DFT-PBEsol predicts that Lu3S4 in C2/m has an atomic volume of 21.6 A^3/atom.

PET-OMat-S (machine-learned potential) gives FeNbO3 in R-3c an atomic volume of 12.0 A^3/atom.

DFT-PBEsol predicts that Ni5Cu3In4 in P3m1 has an atomic volume of 13.7 A^3/atom.

optB88-vdW predicts that PtPdSi2 in P21/m (+2.4% biaxial strain in the (010) plane) has an atomic volume of 15.8 A^3/atom.

DFT-r2SCAN gives CV2 in P-3m1 (under biaxial strain of +2% in the (11-20) plane) an atomic volume of 11.1 A^3/atom. When unstrained CV2 (Pbcn) is measured, the volume is 10.99 Å³/atom (diffraction).

BEEF-vdW predicts that Ru2Al3 in I4/mmm has an atomic volume of 13.9 A^3/atom.

DFT-PBEsol gives AgHg2InSe4 in P1 an atomic volume of 28.2 A^3/atom.

DFT-PBEsol gives Ba6MgHg in I4/mmm an atomic volume of 47.6 A^3/atom.

MACE-MPA-0 (machine-learned potential) predicts that Ca3Au2AgTl3 in P-62m (+1.5% biaxial strain in the (0001) plane) has an atomic volume of 25.7 A^3/atom.

DFT-r2SCAN gives Y3IrZn2 in P4/mmm an atomic volume of 21.7 A^3/atom.

vdW-DF-cx gives NbOBrI2 in C2/m an atomic volume of 27.8 A^3/atom.

DFT-HSE06 gives Mn4C3O in R-3m an atomic volume of 9.5 A^3/atom.

DFT-PBEsol gives LiBaSr3B3N6 in R-3m an atomic volume of 14.9 A^3/atom.

DFT-r2SCAN predicts that LaGaAsBi in C2221 has an atomic volume of 26.7 A^3/atom.

rVV10 predicts that SiSe2 in P-3m1 has an atomic volume of 22.3 A^3/atom. Experimentally, SiSe2 (Ibam) has a volume of 28.25 Å³/atom (diffraction).

r²SCAN+D3(BJ)-ATM gives Mg2Hf2SbAs in Cmcm an atomic volume of 21.3 A^3/atom.

MACE-MPA-0 (machine-learned potential) predicts that Gd3AsO7 in C2221 has an atomic volume of 13.2 A^3/atom.

DFT-r2SCAN predicts that AlB4NSb4 in R3m (at a pressure of 5 GPa) has an atomic volume of 17.0 A^3/atom.

rVV10 gives HfPt2Se5Te in P3m1 an atomic volume of 24.1 A^3/atom.

rVV10 gives alpha-CF4 in C2/c (at 8 GPa) (remark: doubtful: two programs disagree under rVV10) an atomic volume of 9.3 A^3/atom. Experiment gives CF4 (C2/c) at ambient pressure a volume of 13.28 Å³/atom (diffraction).

MACE-MPA-0 (machine-learned potential) predicts that WRhCoCu in F-43m has an atomic volume of 13.3 A^3/atom.

DFT-PBEsol gives TaNbNiAl5 in Pmm2 an atomic volume of 15.1 A^3/atom.

DFT-HSE06 gives La2Y2In2O in I4/mmm an atomic volume of 27.5 A^3/atom.

rev-vdW-DF2 gives Mn2CSb in P63/mmc an atomic volume of 13.1 A^3/atom.

DFT-r2SCAN predicts that Ni4SiGe3 in Pm (under biaxial strain of -1.5% in the (010) plane) has an atomic volume of 12.8 A^3/atom.

DFT (LDA) gives C2H12B2N2 in P21/c (at a pressure of 2 GPa) an atomic volume of 6.0 A^3/atom. Measurements on C2H12B2N2 (P21/c) at ambient pressure find a volume of 7.55 Å³/atom (100 K, diffraction).

MACE-MPA-0 (machine-learned potential) predicts that TiNiPtCu in Pmmm (at 6 GPa) has an atomic volume of 13.0 A^3/atom.

AM05 gives BaSrAgSb in F-43m an atomic volume of 32.8 A^3/atom.

DFT-r2SCAN gives HZn2PSe5 in P-1 an atomic volume of 25.4 A^3/atom.

DFT-PBEsol gives Y4Co3Zn in Pmm2 (under biaxial strain of -0.5% in the (010) plane) an atomic volume of 20.1 A^3/atom.

DFT-r2SCAN predicts that Cd2Ga2Sn3 in P-1 has an atomic volume of 24.3 A^3/atom.

DFT-r2SCAN predicts that PbSnSTe in P2/m has an atomic volume of 29.4 A^3/atom.